Simulation summary

[r2SCAN+SOC] SrRuGe3 [P63/mmc, #194], neutral Ge vacancy (V_Ge), 30-site supercell, all Δμ = 0 relative to the elemental phases (remark: doubtful: it includes the strain energy of another functional's geometry): defect formation energy = 1.5 eV
[PBEsol] La2Sb(001) surface [Pnma, #62], 5.2 Å thick layer: N(E) within ~0.2 eV of EF = 1.551 states/eV per atom
[r2SCAN] Ag2S3 [Fdd2], (010) surface, 12.3 Å film: surface energy γ = 0.2 J m⁻²
[r2SCAN] MgVO3 [Cmcm, #63], substitutional Sb impurity at the vanadium site (Sb_V), 1 in every 6 substituted: total spin magnetic moment of the cell = 4 Bohr magnetons, maximum site-projected spin moment = 0.799 Bohr magnetons
[PBEsol] La3IrPt2 [C2/m]: computed energy gap = 0.0 eV
[r2SCAN] P2S3 [Pmn21, #31], 2D sheet, 3-layer-thick film: valence band maximum below the vacuum level = 6.3 eV
[r2SCAN+D3(BJ)] HgZn4STe4(100) surface [Imm2, #44], 8.5 Å thick layer: valence band maximum below the vacuum level = 5.6 eV
[r2SCAN+rVV10] KTaO3 [C2/m], neutral Li interstitial, 30-atom cell: total spin magnetic moment of the cell = 1 Bohr magnetons
[HSE06] SrMg6Ga2 [P4/mmm, #123], neutral Sr vacancy (V_Sr), 36-site supercell, all Δμ = 0 relative to the elemental phases (remark: doubtful: it includes the strain energy of another functional's geometry): defect formation energy = 3.2 eV
[r2SCAN] changchengite (IrBiS): G_Hill = 81.90 GPa, polycrystalline Young's modulus (Hill) = 204.9 GPa, elastic tensor component C11 = 272.8 GPa, elastic tensor component C12 = 69.30 GPa, elastic tensor component C44 = 70.81 GPa, Poisson's ratio (Hill) = 0.251
[HSE06] Li2O [Pnma, #62], substitutional Re impurity at the Li site (Re_Li) (3-fold site), doped with 6.25% rhenium: computed largest gap near EF = 3.453 eV, computed energy gap between occupied and unoccupied states = 2.372 eV [experimental value: undoped Li2O (Fm-3m): band gap 8.0 eV (single crystal)]
[r2SCAN] Ti2MoAu [Fm-3m, #225], neutral Au antisite on the Ti site (Au_Ti), 32-atom supercell: mean radial displacement of the defect's first coordination shell (positive outward) = 0.069 angstrom, maximum atomic displacement in the host lattice = 0.090 angstrom
[HSE06] La8CuSn2 [P-1, #2]: N(E) within ~0.4 eV of EF = 0.820 states/eV per atom
[PBEsol] PbCdSe2(10-10) surface [P63mc, #186], 3.7 Å thick layer: surface energy γ = 0.3 J m⁻²
[DD-r2SCANH] Pb3SnS4 [Pmn21, #31], neutral S vacancy (V_S) (site 1 of 3), 32-atom supercell: computed largest gap near EF = 0.714 eV, computed energy gap between occupied and unoccupied states = 0.714 eV
[r2SCAN] YNi2CuGa4 [R-3m, #166]: mean atomic volume = 15 Å3/atom
[PBEsol] NbWSi3C5 [P3m1, #156], neutral C vacancy (V_C) (site 3 of 5), 40-atom supercell: N(E) within ~0.4 eV of EF = 0.333 states/eV per atom
[r2SCAN] Sr2Ir(110) surface [Fm-3m, #225], 7.6 Å thick layer: nearest-neighbor distance averaged over all atoms = 3.051 angstrom, geometric slab thickness excluding atomic radii = 5.157 angstrom, min. internuclear distance = 2.995 angstrom
[MGGAC] BaAu2SnSb(100) surface [I-4m2, #119], 7.1 Å thick layer: workfunction = 4.0 eV
[GAM] Na3AuIn2 [Fd-3m, #227], neutral In interstitial (In_i), 24-site supercell, all Δμ = 0 relative to the elemental phases (remark: doubtful: it includes the strain energy of another functional's geometry): defect formation energy = 1.2 eV
[r2SCAN] TlFeBr3 [Pnma], (001) surface, 7.5 Å film: valence band maximum below the vacuum level = 4.9 eV
[HSEsol] Sr2LaCoMnO7 [I4mm, #107], neutral O vacancy (V_O) (next to 1 Co), 48-atom supercell (remark: doubtful: the run may have ended in a false, metastable or unconverged electronic or spin state): total spin magnetic moment of the cell = 18 Bohr magnetons, maximum site-projected spin moment = 2.979 Bohr magnetons
[LDA] CeIrGe3 [I4mm, #107]: N(E) within ~0.4 eV of EF = 2.155 states/eV per atom, spin polarisation near the Fermi level = 39.39 %, maximum site-projected spin moment = 0.497 Bohr magnetons [experimental value: ordered moment 0.62 μB (for Ce, 1.5 K, powder neutron diffraction)]
[r2SCAN] SnPtS2Se2 [C2, #5], substitutional Ga impurity at the Sn site (Ga_Sn), doped with 12.5% gallium: a = 8.364 angstrom, unit-cell parameter b = 8.564 angstrom, c = 5.016 angstrom, average distance from the impurity site to the 6 nearest atoms = 2.905 angstrom, relative change in mean atomic volume = -1.510 %
[HSE06] In4AlN2As3 [Cm, #8], substitutional Cd impurity at the In site (Cd_In) (next to 4 As), 1 in every 12 substituted: substitution energy = 0.6 eV
[mBEEF] Ti5CuNi2 [I4/mmm] (remark: doubtful: the cell and its end members may not have kept one structure): alloy formation enthalpy from the Im-3m parent compounds Ti5Ni3 and Ti5Cu3 = 4.877 meV/atom
[GW (G₀W₀@r2SCAN)] CaMgSc4O8 [R3m, #160]: computed largest gap near EF = 6.297 eV, computed energy gap between occupied and unoccupied states = 6.297 eV
[N12-SX] demicheleite-(Cl) (BiSCl) [Pnma], Ge substituting for Bi, 1 in 8: computed energy gap between occupied and unoccupied states = 1.327 eV, total spin magnetic moment of the cell = 1 Bohr magnetons, maximum site-projected spin moment = 0.313 Bohr magnetons
[HSE06] Cd3ZnSn2O8 [Imm2, #44], neutral Zn antisite on the Cd site (Zn_Cd) (6-fold site), 28-atom supercell: computed largest gap near EF = 2.001 eV, computed energy gap between occupied and unoccupied states = 2.001 eV
[r2SCAN] La3Rh4Ga2(010) surface [C2/m, #12], 6.3 Å thick layer: workfunction = 3.1 eV
[HSEsol] HgZnSe2, slab model of the (100) surface, ~11 Å thick ({10-10} of the parent hexagonal lattice), outermost Se replaced by Te: computed energy gap = 1.2 eV
[HSE06] AuCu2In [I-4m2, #119], substitutional Pt impurity at the Au site (Pt_Au), 1 in every 9 substituted: N(E) within ~0.4 eV of EF = 0.250 states/eV per atom